First-principles data

Compound  Space group  Functional  Volume [Å³/atom]  observed
ZnNd2Si3  #44  r2SCAN  20.6  -
NaSnN  P63mc  r²SCAN+rVV10  17.2  volume = 17.44 Å³/atom (220 K, diffraction)
Zn2Ba2Ge3  #12  r2SCAN  26.9  -
Cu2MgSiSe2S2  Pmn21  r2SCAN  20.2  -
CaSr5O6  #12  HSE06  16.6  -
AgHg2AlTe4  I-4  r2SCAN  33.0  -
anti-rutile dititanium nitride  -  r2SCAN  12.3  volume = 12.37 Å³/atom (diffraction)
alpha-Bi2Rh  -  r²SCAN+rVV10  24.4  volume = 24.14 Å³/atom (diffraction)
AlNb3N4  Pm-3m  r2SCAN  10.4  -
manganese(II) orthovanadate  #64  r²SCAN+U  11.9  volume = 11.96 Å³/atom (153 K, diffraction)
Zr3C2  #166  r²SCAN+rVV10  15.6  -
MgCaSrAs2  #36  r²SCAN+rVV10  26.2  -